DFT results

r2SCAN meta-GGA run on Rb2LiAlH6 (Fm-3m) finished: average volume per atom = 13.1 Å³ per atom
SevenNet-0 (machine-learned potential) run on Zr3O (R-3c) finished: average volume per atom = 18.3 Å³ per atom; vs lab value: volume = 17.83 Å³/atom (diffraction)
HSE06 hybrid DFT run on Cs2GeCl5Br (I4mm), +1.5% uniaxial strain along [001] finished: average volume per atom = 33.1 Å³ per atom
PET-OMat-S (machine-learned potential) run on Sc3IrZn2 (I4/mmm), +2% biaxial strain in the (001) plane finished: average volume per atom = 18.3 Å³ per atom
MACE-MPA-0 (machine-learned potential) run on SrHOBr (P6_3mc) finished: average volume per atom = 20.8 Å³ per atom
BLYP run on NbCoPtAl (F-43m) finished: average volume per atom = 15.5 Å³ per atom
DFT-LDA run on CuAgPtNiAl4 (Pmmm) finished: average volume per atom = 13.2 Å³ per atom
PET-OMat-S+D3(BJ) (machine-learned potential) run on Na2LiAu3C6 (R32) finished: average volume per atom = 18.9 Å³ per atom
r2SCAN+D3(BJ) run on TaPt2Se3Te3 (Cm) finished: average volume per atom = 24.8 Å³ per atom
r2SCAN meta-GGA run on NaLi2LuP2 (P-3m1) finished: average volume per atom = 17.1 Å³ per atom
r2SCAN+D3(BJ) run on GeCl2F3I (Cmce), at 0.5 GPa finished: average volume per atom = 22.0 Å³ per atom
DFT (PBEsol) run on La3CuSnSe7 (P6_3), +2% biaxial strain in the (0001) plane finished: average volume per atom = 26.0 Å³ per atom